Task: estimate the DFT-PBEsol result for Ag3Cu3Sn2 (Pm) (+1.5% shear strain between [010] and [100]).
Answer: density of states N(E) averaged over approximately EF ± 0.2 eV 0.288 states/eV per atom, strain energy 0.435 meV per atom and shear stress component 0.580 GPa

Q: What does CHGNet 0.3.0 (machine-learned potential) give for AgMg₂GaSe₄ (Pmn2₁) (+3.6% (010) biaxial strain, out-of-plane dimension fixed)?
A: The strain energy is 22.37 meV per atom and the half-trace of the in-plane stress tensor (compression negative) is 3.603 GPa.

Q: What does DFT-PBEsol give for Ag₃VO₄ (P-1) (biaxially strained by +3% in the (001) plane) (remark: doubtful: it relaxed to a cell whose proportions differ from the given one's by over 8%)?
A: The mean atomic volume is 14 Å^3/atom.
When unstrained Ag3VO4 (C2/c) is measured, the volume is 14.58 Å³/atom (100 K, diffraction).

Task: estimate the DFT-PBE result for Nb₂Mo₄Co₇ (R3m).
Answer: net magnetization 0.1 μB per atom

Task: estimate the EAM (force field) result for W₃Ta₅ (P2/m).
Answer: mean atomic volume 17 Å^3/atom

Q: What does DFT-PBEsol give for Cd₅ZnP₂BiAs (Amm2) (biaxially strained by +3% in the (001) plane)?
A: The largest Cd–ligand distance in the first coordination shell is 2.798 Å and the lattice strain perpendicular to the (001) planes is -1.296 %.

Q: What does revPBE give for VFe₇B₄ (Cmm2)?
A: The net magnetization is 0.8 μB per atom.

Task: estimate the PET-OMat-S (machine-learned potential) result for TaNb2W3 (P1).
Answer: formation energy from the elements -0.1 eV per atom

Q: What does RPBE give for La2Au2SnAs (P-6m2)?
A: The theoretical Eg is 0.0 eV.

Q: What does MACE-MPA-0 (machine-learned potential) give for Mg₃ZnO₄ (C2/m)?
A: The compression modulus is 154 GPa.

Task: estimate the DFT-PBE result for CdZnSeTe (R3m) (biaxially strained by -1.2% in the (10-10) plane) (remark: without LO-TO splitting).
Answer: highest phonon wavenumber at q = 0 (without LO–TO splitting) 201 cm⁻¹

Task: estimate the DFT-PBE result for PtPd₂NiGe₄ (Pm) (biaxially strained by +0.5% in the (001) plane).
Answer: unit cell dimension a 5.722 Å, cell length b 3.649 Å, lattice parameter c 6.145 Å, density 9.801 g/cm3, average nearest-neighbor distance ⟨dNN⟩ 2.471 Å and shortest bond length from Pd to its first coordination sphere 2.442 Å